DFT results

Within r2SCAN+U, Ni16CoSi7O32 (P-43m) is found to have a theoretical band gap of 0.8 eV.
Within DFT-HSE06, monoclinic Mg4Zn7O11 (Cc) is found to have a theoretical least direct gap of 3.43 eV.
Within r2SCAN+rVV10, hexagonal PbBi2S4 (P-6) is found to have a theoretical band gap of 1.3 eV.
orthorhombic Zr2GaSi2Sb (Cmcm) was studied in DFT-r2SCAN, where its volume equals 19 Å³ per atom.
BaB2C2 (P4/mbm) was studied in DFT-PBEsol, where its net moment equals 0.0 μB per atom.
Experimentally, MnAs (P63/mmc) has an ordered moment of 3.3 μB (for Mn, 4 K, neutron diffraction) and a saturation magnetisation of 0.84 T (pyrrhotite type, 298 K). Within DFT-r2SCAN, α-MnAs (P63/mmc) is found to have a largest atomic moment of 3.74 μB, a magnetisation of 1.23 T, a size of the spin polarisation at Fermi level of 8 % and a lead of parallel spins over the best other order of 75 meV per magnetic atom.
Within r2SCAN+rVV10, monoclinic Ba3Si2Te2 (P2/c) is found to have a net moment of 0.0 μB per atom.
orthorhombic Re5RuN2 (Pmm2) was studied in DFT-r2SCAN, where its shear modulus equals 213 GPa and its Young's modulus equals 545 GPa.
orthorhombic ordered In1.5Al0.5O3 (Pnma) was studied in DFT-r2SCAN, where its shear modulus equals 62 GPa and its Young's modulus equals 163 GPa.
a hexagonal Na3RhAu2Sn3(11-20) slab (P-62m) was studied in DFT-r2SCAN, where its surface energy equals 0.7 J/m².
As measured, KVO3 (Pbcm) has a band gap of 3.1 eV (powder, 295 K, diffuse reflectance). Within DFT-HSE06, tetragonal KVO3 (P4mm) is found to have a theoretical band gap of 1.1 eV.
Within HSE06+D3, tetragonal CsGaSi2As4 (I-4m2) is found to have a volume of 24 Å³ per atom.